First-principles data

ordered HfSi0.75Ge0.25 (P2/m, no. 10) was studied in PET-OMat-S (machine-learned potential), where its volume equals 18.1 Å³/atom.
Heusler MnNi2Ge (Fm-3m) was studied in PBEsol, where its volume equals 11.7 Å³/atom.
2H-copper gallium oxide (P6_3/mmc, no. 194) (+1.6% isotropic strain within the (0001) plane) was studied in MACE-MPA-0+D3(BJ) (machine-learned potential), where its lowest optical phonon at the zone centre (negative if imaginary) equals 42.93 cm⁻¹.
Within LDA, TiHf2VO8 (Pmmm, no. 47) is found to have a density of states within about 0.4 eV of the Fermi level of 0.246 states/eV per atom, a spin polarisation near the Fermi level of 91.34 % and a largest spin moment on one atom of 0.977 μB.
Within LDA, nitratine (sodium nitrate) ([0001]–[11-20] shear strain: +0.75%) is found to have an energy relative to the unstrained cell of 0.041 meV/atom and a shear stress of 0.155 GPa.
Within LDA+SOC, As2Te3 (C2/m) is found to have a calculated band gap of 0.00 eV. In experiments on it, the band gap is 0.46 eV (alpha, monoclinic).
Within r²SCAN, La3PbN (Pm-3m, no. 221) (at 1 gigapascals) is found to have a volume of 26.6 Å³/atom.
Al3PAsSb (P3m1, no. 156) (-3% isotropic strain within the (0001) plane) was studied in r²SCAN, where its energy relative to the unstrained cell equals 22.58 meV/atom and its mean in-plane stress, positive in tension equals -5.212 GPa.
Within PBE, a sheet of TiTe2 is found to have a lowest optical phonon at the zone centre (negative if imaginary) of 92.07 cm⁻¹.
Within Tersoff (force field), Ge5Si (P3m1, no. 156) (-2% isotropic strain within the (0001) plane) is found to have a lowest optical phonon at the zone centre (negative if imaginary) of 97.23 cm⁻¹.
Within PBEsol, ZrTaCu2 (P4mm, no. 99) (+2% isotropic strain within the (001) plane) is found to have a lattice constant a of 4.543 Å, a lattice constant c of 9.169 Å, a density of 10.51 g/cm³, a mean distance to the nearest neighbour of 2.698 Å, a shortest distance from Cu to its first shell of neighbours of 2.644 Å and a longest distance from Cu to its first shell of neighbours of 3.342 Å.
Within SCAN, TaVO5 (P21/m) (+6.75% shear strain between [100] and [010]) (remark: doubtful) is found to have a mean electron effective mass of 3.99 m_e.
Al5GaN6 (P31m, no. 157) was studied in PBE0@PBE, where its calculated band gap equals 5.59 eV.
Within PBE, TaCr5N6 (Cm) (no spin) is found to have a lattice constant a of 7.087 Å, a lattice constant b of 2.743 Å, a lattice constant c of 10.91 Å, a density of 8.420 g/cm³ and a mean distance to the nearest neighbour of 2.011 Å.
Within MACE-MPA-0 (machine-learned potential), ordered In0.75Ga0.25Sb (R3m, no. 160) is found to have an elastic constant C44 of 15.96 GPa, a Poisson's ratio (Hill average) of 0.309, a Vickers hardness (empirical estimate) of 2.816 GPa, a longitudinal speed of sound in a polycrystal of 3.527 km/s, a transverse speed of sound in a polycrystal of 1.856 km/s and an elastic Debye temperature of 189.7 K.
AuAlS2 (P4/mmm, no. 123) (-0.5% isotropic strain within the (010) plane) was studied in rev-vdW-DF2, where its density of states within about 0.4 eV of the Fermi level equals 0.321 states/eV per atom, its energy relative to the unstrained cell equals 0.507 meV/atom and its mean in-plane stress, positive in tension equals -0.774 GPa.
NbNF (Cmmm, no. 65) was studied in PBEsol, where its volume equals 12.4 Å³/atom.
Within PET-OMat-S (machine-learned potential), hafnium germanate (R-3m, no. 166) is found to have a volume of 25.6 Å³/atom. Experimentally, HfGeO4 (I41/a) has a volume of 10.34 Å³/atom (diffraction).
Within HSE06, strontium chromate (I4_1/amd, no. 141) is found to have a calculated band gap of 3.77 eV. As measured, SrCrO4 (P21/c) has a band gap of 2.44 eV (powder, UV-visible diffuse reflectance).
Na3SbTe4 (Pm-3m) (on the lattice of Ag3SbTe4) was studied in PBEsol, where its mean distance to the nearest neighbour equals 2.936 Å and its mean distance from the Na site to its 6 nearest neighbours equals 2.936 Å.
Nb3Ir (Pm-3n, no. 223) was studied in PBE+SOC (remark: doubtful: the k-mesh, or the interpolation on it, may be too coarse), where its density of states within about 0.2 eV of the Fermi level equals 0.688 states/eV per atom.
Within PET-MAD-S 1.6 (machine-learned potential), InAlGaP3 (Cm) is found to have a shear modulus (Hill average) of 41.35 GPa, a Young's modulus (Hill average) of 104.7 GPa, a Poisson's ratio (Hill average) of 0.266, a Vickers hardness (empirical estimate) of 6.244 GPa, a longitudinal speed of sound in a polycrystal of 5.833 km/s and a transverse speed of sound in a polycrystal of 3.293 km/s.
Mg2HgIn2Si (Pm, no. 6) was studied in PBEsol, where its density equals 6.415 g/cm³, its mean distance to the nearest neighbour equals 2.800 Å, its lattice constant a equals 7.382 Å, its lattice constant b equals 4.128 Å, its lattice constant c equals 8.614 Å and its β of the conventional cell equals 91.42 °.
Within PBEsol, Ge2Sb2SeTe4 (Cm) (-0.8% biaxial strain in the (001) plane) is found to have a lattice constant a of 13.04 Å, a lattice constant b of 5.890 Å, a lattice constant c of 9.350 Å, a density of 6.323 g/cm³, a mean distance to the nearest neighbour of 2.790 Å and a shortest distance from Sb to its first shell of neighbours of 2.900 Å.
Sr3Ni2WO9 (P-3m1) was studied in PBE+U, where its net magnetic moment equals 0.13 μB/atom.
Within PBE, TiVO4 (Pnc2, no. 30) (-1.2% isotropic strain within the (100) plane) is found to have a net magnetic moment of 0.17 μB/atom.
ordered Na2S0.5Se0.5 (P4/mmm, no. 123) (+1% isotropic strain within the (001) plane) was studied in PET-MAD-S 1.6 (machine-learned potential), where its lowest optical phonon at the zone centre (negative if imaginary) equals 115.1 cm⁻¹.
matlockite-type BaFCl was studied in PBE, where its lowest optical phonon at the zone centre (negative if imaginary) equals 80.84 cm⁻¹.
Within PBEsol, CaAl2ZrO6 (R32, no. 155) is found to have a mean electron effective mass of 1.75 m_e.
thallium(I) carbonate (C2/m, no. 12) (+4.5% (010) biaxial strain, out-of-plane dimension fixed) was studied in AM05, where its calculated smallest direct gap equals 2.176 eV.
Within PET-OMat-S (machine-learned potential), tantalum dioxyfluoride (P4_2/mmc, no. 131) (+1.5% isotropic strain within the (001) plane) is found to have an energy relative to the unstrained cell of 9.520 meV/atom and a mean in-plane stress, positive in tension of 6.385 GPa.
Within GW (G0W0@PBE), rubidium tantalate (Amm2, no. 38) is found to have a calculated band gap of 3.65 eV.